DFT results

Compound  Space group  Method  Change of the gap with temperature near 300 K at a fixed lattice [meV/K]  Electronic permittivity in PBEsol  Static permittivity in PBEsol  Mean energy of the polar phonons in PBEsol [meV]  expt.
orthorhombic BaI2  Pnma  PBEsol  -1.371  4.5  13.7  11  -
SrMg₂As₂  P-3m1, no. 164  PBEsol  -0.224  9.4  16.3  27  -
half-Heusler LiMgBi  F-43m  PBEsol  -0.162  12.8  17.9  30  -
KTlBr₂  P4/mmm, no. 123  PBEsol  -0.834  3.6  14.8  14  -
CsCl-type CsI  Pm-3m  PBEsol  -1.137  3.3  7.1  10  electronic permittivity 3 (mid-infrared, as embedding medium), static permittivity 6.6 (300 K)
BiTeI (bismuth tellurium iodide)  P3m1, no. 156  PBEsol  -0.336  11.8  25.4  13  electronic permittivity 19 (in the basal plane)